Crystal	Symmetry	System	Functional	Remark	Result	measured
TaNi5	C2/m	-	MACE-MPA-0 (machine-learned potential)	-	frequency of the lowest Γ-point optical mode (negative values denote imaginary frequencies) 119.0 1/cm	-
CdInGaGeN4	I-4	-	HSE06	-	directionally averaged hole effective mass (harmonic mean) 0.368 m_0; enthalpy of mixing ΔH_mix from the I-42m end members CdIn2GeN4 and CdGa2GeN4 -5.663 meV/atom	-
(100)-oriented HgZn2S3 surface	Imm2	5.8-Å-thick slab	EV93	-	VBM depth below vacuum 5.54 eV	-
Pb3Sn2SeTe4	I4/mmm	(110) surface, 12.6 Å film	HSE06	-	calculated E_g^dir 0.881 eV	-
InGaP2	P1	Ru at the Ga position (site 1 of 2), on 1 of 8 sublattice sites	r2SCAN	-	a 4.028 angstrom; lattice parameter b 6.901 angstrom; c-axis lattice parameter 6.929 angstrom; ⟨d⟩ from the doped site to its 4 NNs 2.288 angstrom; change in average atomic volume -0.572 %	-
Pt2AuAg8	C2/m	-	PBEsol	without LO-TO splitting	top zone-centre optical mode 173 1/cm	-
HfZr3SeTe7	Pm	As at the Te position (site 5 of 7), on 1 of 14 sublattice sites	HISS	-	density of states within about 0.4 eV of the Fermi energy 0.154 states/eV per atom	-
La2MnNiO6	P21/c	-	HSEsol	-	calculated bandgap 2.87 eV	band gap = 1.4 eV